Computed values

According to PET-OMAD-S+D3(BJ) (machine-learned potential), cubic silver oxide (Pn-3m) ((001) in-plane biaxial strain of -0.8%) has a V/N of 16.9 Å³/atom. In the lab, unstrained Ag2O (Pn-3m) shows a volume of 17.50 Å³/atom (diffraction).
According to PET-OMat-S (machine-learned potential), orthorhombic TaRuRhCo (Pmmm) has a V/N of 13.9 Å³/atom.
According to GGA-PBE, orthorhombic tantalum pentoxide (Ta2O5) (Pmmn) ((100) in-plane biaxial strain of -2.25%, no out-of-plane cell relaxation) has an average nearest-neighbor distance of 1.923 Å, a min. Ta–1NN distance of 1.888 Å and a longest Ta–X distance (X = first-shell neighbor) of 2.183 Å.
At the PET-OMat-S (machine-learned potential) level, rhombohedral YGaN2 (R-3m) shows a lowest optical-branch frequency at the BZ center (negative for an imaginary mode) of 76.46 cm-1.
According to MACE-MPA-0 (machine-learned potential), orthorhombic ordered Zr0.25Hf0.75O2 (C222) has a G_VRH of 42.57 GPa, an aggregate Young's modulus Y (VRH) of 117.4 GPa, a Poisson's ratio (Voigt–Reuss–Hill average) of 0.379, a polycrystalline P-wave velocity of 5.501 km/s, a polycrystalline shear wave velocity of 2.426 km/s and a Θ_D (elastic) of 334.8 K.
According to rSCAN, 3C-silicon carbide (remark: doubtful: it includes the strain energy of another functional's geometry) has an energy difference ΔE with respect to the Cm phase of -815.9 meV atom⁻¹.
At the GGA-PBEsol level, rhombohedral InAlO3 (R3c) ((0001) in-plane biaxial strain of +0.75%) shows an E_strained − E_unstrained of 1.491 meV atom⁻¹ and a ⟨σ_∥⟩ (tension positive) of 3.388 GPa.
At the rigid-ion Morse (force field) level, monoclinic magnesium metasilicate (MgSiO3) (Cm) (P = 2.5 GPa) shows a V/N of 9.9 Å³/atom. In experiments on MgSiO3 (Pbca) at ambient pressure, the volume is 10.41 Å³/atom (diffraction).
According to LAK, rhombohedral HfNb6N7 (R-3m) has a density of states within about 0.4 eV of the Fermi energy of 0.479 states/eV per atom.
At the GLLB-SC level, orthorhombic CsGeI2Br (Pmmm) (+1% axial strain in the [100] direction) shows a harmonic average of the effective mass of holes over crystal directions of 0.417 mₑ.
According to RPBE, hexagonal Al2InGaO6 (P-6m2) (remark: doubtful: it includes the strain energy of another functional's geometry) has a formation energy per atom of -1.80 eV/atom.
According to GGA-PBE, orthorhombic NdTi2Co10 (Immm) has a V/N of 12.9 Å³/atom.
According to r²SCAN, AuCu5Sn6 (P-3m1) (at 2 GPa) has a density of states within about 0.4 eV of the Fermi energy of 0.299 states/eV per atom.
According to GGA-PBE, tetragonal BeMn2Co5C2 (P4/mbm) has a net spin moment of 0.92 μB per atom.
According to GGA-PBEsol, tetragonal LaYAl2O6 (P4/mmm) (-0.8% axial strain in the [001] direction) has an E_strained − E_unstrained of 0.734 meV atom⁻¹ and a uniaxial tensile stress (negative in compression) of -2.632 GPa.
At the r²SCAN level, rhombohedral PbCu3Cr4O12 (R-3) shows a net spin moment of 0.25 μB per atom.
At the r²SCAN level, Al3BN4 (P-43m) (+3.6% biaxial strain in the (001) plane, other dimensions held) shows an electron effective mass m* of 0.49 mₑ.
According to LDA, TaNbC2 (P-6m2) (-1.6% biaxial strain in the (0001) plane) has a lowest optical-branch frequency at the BZ center (negative for an imaginary mode) of 135.7 cm-1.
At the GFN1-xTB (tight binding) level, monoclinic ordered Ge0.5625Si0.4375 (Pm) shows a V/N of 23.2 Å³/atom.
At the MACE-MPA-0 (machine-learned potential) level, tetragonal Ba2NbPbO6 (P4/mmm) shows a G_VRH of 55.64 GPa, an aggregate Young's modulus Y (VRH) of 142.8 GPa, an elastic stiffness coefficient c11 of 220.8 GPa, an elastic stiffness coefficient c12 of 63.89 GPa, an elastic stiffness coefficient c13 of 58.65 GPa and an elastic stiffness coefficient c33 of 186.8 GPa.
At the CHGNet 0.3.0 (machine-learned potential) level, monoclinic ordered NiGe0.5Si0.5 (P2_1/m) (+2.4% axial strain in the [100] direction) shows a V/N of 12.9 Å³/atom.
According to rev-vdW-DF2, rhombohedral Ge4Si3C3 (R3m) has a formation energy per atom of 0.89 eV/atom.
At the LAK level, rhombohedral LiMoN2 (R-3m) (keeping the LiMoO2 lattice) shows a computed band-gap energy of 0.00 eV.
At the MACE-MPA-0 (machine-learned potential) level, monoclinic Pb3Ti2SnO9 (Cm) ((001) in-plane biaxial strain of +0.75%) shows an E_strained − E_unstrained of 0.828 meV atom⁻¹ and a ⟨σ_∥⟩ (tension positive) of 1.181 GPa.